Computed values

| crystal | symmetry | system | theory | remark | result | lab value |
|---|---|---|---|---|---|---|
| monoclinic AgPdNi3 | No. 15 | - | r2SCAN | - | lowest Γ-point phonon frequency excluding acoustic modes (imaginary reported as negative) 69.48 cm-1 | - |
| tetragonal Cu2LuLaO2Se2 | No. 99 | +1% biaxial strain parallel to (100) | PBEsol | - | lowest Γ-point phonon frequency excluding acoustic modes (imaginary reported as negative) 49.26 cm-1 | - |
| hexagonal Cd3S2Te | No. 186 | - | PBEsol | - | lowest Γ-point phonon frequency excluding acoustic modes (imaginary reported as negative) 18.47 cm-1; direction-averaged lattice contribution to the thermal conductivity at 300 K 3.319 W/m·K; κL (⊥ c, 300 K) 3.716 W/m·K; lattice thermal conductivity κL along c at 300 K 2.526 W/m·K; orientation-averaged phonon thermal conductivity at 300 K for isotopically pure material 3.384 W/m·K | - |
| CuAu-I ordered InGaAs2 | P-4m2 | +3% uniaxial strain along [001], other dimensions held | r2SCAN | doubtful: the differences between the cells may be largely numerical noise or rounding | lowest Γ-point phonon frequency excluding acoustic modes (imaginary reported as negative) 71.93 cm-1 | - |
| rhombohedral In4NPAs2 | No. 160 | ε_[1-100] = +2%, uniaxial | r2SCAN | - | lowest Γ-point phonon frequency excluding acoustic modes (imaginary reported as negative) 35.29 cm-1 | - |
| monoclinic Zn2HgSe3 | No. 5 | - | PBEsol | - | lowest Γ-point phonon frequency excluding acoustic modes (imaginary reported as negative) 39.53 cm-1 | - |
| monoclinic AuRbCsF6 | No. 8 | +3% biaxial strain parallel to (010) | r2SCAN | - | lowest Γ-point phonon frequency excluding acoustic modes (imaginary reported as negative) 49.81 cm-1 | - |
| orthorhombic Cu2Zn3Y | No. 65 | - | r2SCAN | - | lowest Γ-point phonon frequency excluding acoustic modes (imaginary reported as negative) 67.87 cm-1 | - |
| L10 CuAu | - | - | rVV10+SOC | - | lowest Γ-point phonon frequency excluding acoustic modes (imaginary reported as negative) 136.8 cm-1 | - |
| rhombohedral Sr4Te3 | No. 166 | pressurized to 0.5 GPa | PET-OMat-S+D3(BJ) (machine-learned potential) | - | lowest Γ-point phonon frequency excluding acoustic modes (imaginary reported as negative) 40.41 cm-1 | - |
| rhombohedral In2NAs | No. 160 | - | PBEsol | - | lowest Γ-point phonon frequency excluding acoustic modes (imaginary reported as negative) 50.94 cm-1 | - |
| tetragonal ZnCd4Te5 | No. 119 | - | PET-OMat-S+D3(BJ) (machine-learned potential) | - | lowest Γ-point phonon frequency excluding acoustic modes (imaginary reported as negative) 27.30 cm-1 | - |
| rhombohedral CdB2SiO6 | No. 148 | lattice parameters set to CdB2GeO6 values | r2SCAN | - | lowest Γ-point phonon frequency excluding acoustic modes (imaginary reported as negative) 124.6 cm-1; orientationally averaged electronic relative permittivity εr,∞ 3.289; isotropically averaged refractive index n(λ → ∞) 1.814; birefringence Δn (ne − no) -0.093 | - |
| MgGaAlSe2Te2 | C2 | - | r2SCAN | - | lowest Γ-point phonon frequency excluding acoustic modes (imaginary reported as negative) 61.70 cm-1; orientationally averaged electronic relative permittivity εr,∞ 6.206; isotropically averaged refractive index n(λ → ∞) 2.491 | - |
| PdPbF6 | R-3 | - | HSE06 | doubtful: it relaxed to a cell whose proportions differ from the given one's by over 8% | lowest Γ-point phonon frequency excluding acoustic modes (imaginary reported as negative) 60.78 cm-1 | - |
| tetragonal LaAsTe | No. 129 | - | HSE06 | - | lowest Γ-point phonon frequency excluding acoustic modes (imaginary reported as negative) -187.4 cm-1 | - |
| monoclinic HgSbP | No. 8 | ε_[010] = -1.6%, uniaxial | rVV10 | - | lowest Γ-point phonon frequency excluding acoustic modes (imaginary reported as negative) 24.84 cm-1 | - |
| hexagonal Y2O3 | No. 164 | ε_[1-100] = +2.25%, uniaxial | r2SCAN | - | lowest Γ-point phonon frequency excluding acoustic modes (imaginary reported as negative) 140.1 cm-1; direction-averaged lattice contribution to the thermal conductivity at 300 K 5.573 W/m·K; lattice thermal conductivity κL along c at 300 K 5.562 W/m·K; orientation-averaged phonon thermal conductivity at 300 K for isotopically pure material 5.575 W/m·K | unstrained Y2O3 (Ia-3): thermal conductivity = 13.6 W/(m K) (single crystal), thermal conductivity = 12.8 W/(m K) (295 K) |
| tetragonal InAgMg2Se4 | No. 121 | -0.75% biaxial strain parallel to (100) | PBEsol | - | lowest Γ-point phonon frequency excluding acoustic modes (imaginary reported as negative) 41.52 cm-1 | - |
| anti-CdI2-type Ti2O | - | - | SevenNet-l3i5 (machine-learned potential) | - | lowest Γ-point phonon frequency excluding acoustic modes (imaginary reported as negative) 185.3 cm-1 | - |
| trigonal Ga5InP3Sb3 | No. 156 | lattice parameters set to InAl5P3Sb3 values | HSE06 | - | lowest Γ-point phonon frequency excluding acoustic modes (imaginary reported as negative) 30.51 cm-1 | - |
| orthorhombic LaGe5 | No. 71 | - | HSE06 | - | lowest Γ-point phonon frequency excluding acoustic modes (imaginary reported as negative) 79.18 cm-1 | - |
| tetragonal RhPdCaP2 | No. 119 | - | PBEsol | - | lowest Γ-point phonon frequency excluding acoustic modes (imaginary reported as negative) 71.21 cm-1; phonon resistivity ρph perpendicular to c at T = 300 K 48.59 μΩ-cm; phonon-limited resistivity along the c axis at 300 K 13.37 μΩ-cm; λep 0.346; average distance an electron travels between collisions at 300 K 8.764 nm | - |
| tetragonal Al4RhBaSi2 | No. 123 | - | PBEsol | - | lowest Γ-point phonon frequency excluding acoustic modes (imaginary reported as negative) 106.3 cm-1; phonon resistivity ρph perpendicular to c at T = 300 K 22.98 μΩ-cm; phonon-limited resistivity along the c axis at 300 K 31.93 μΩ-cm; λep 0.275; average distance an electron travels between collisions at 300 K 11.19 nm | - |
| tetragonal Sn3NiBa | No. 107 | biaxially strained by +2% in the (001) plane, cell otherwise fixed | r2SCAN | - | lowest Γ-point phonon frequency excluding acoustic modes (imaginary reported as negative) 74.09 cm-1 | - |
| monoclinic PdNiCo4Fe6 | No. 12 | - | PET-OMat-S (machine-learned potential) | - | lowest Γ-point phonon frequency excluding acoustic modes (imaginary reported as negative) -86.46 cm-1 | - |
| rhombohedral Al4CuIr2 | No. 166 | under +2.25% shear between [1-100] and [11-20] | PBEsol | - | lowest Γ-point phonon frequency excluding acoustic modes (imaginary reported as negative) 67.53 cm-1 | - |
| spinel V2CdO4 | - | - | PET-OMat-S (machine-learned potential) | not the ground state | lowest Γ-point phonon frequency excluding acoustic modes (imaginary reported as negative) 127.9 cm-1 | - |
| triclinic GaAgGeSeS3 | No. 1 | - | r2SCAN | - | lowest Γ-point phonon frequency excluding acoustic modes (imaginary reported as negative) 51.31 cm-1; orientationally averaged electronic relative permittivity εr,∞ 6.063; isotropically averaged refractive index n(λ → ∞) 2.462 | - |
| tetragonal B5N2P2As | No. 119 | - | PBEsol | - | lowest Γ-point phonon frequency excluding acoustic modes (imaginary reported as negative) 166.8 cm-1 | - |
| Si2CGe | R3m | - | PET-OMAD-S (machine-learned potential) | - | lowest Γ-point phonon frequency excluding acoustic modes (imaginary reported as negative) -52.83 cm-1 | - |
| cubic AgZnPtSb | No. 216 | - | SevenNet-0 (machine-learned potential) | - | lowest Γ-point phonon frequency excluding acoustic modes (imaginary reported as negative) 39.53 cm-1 | - |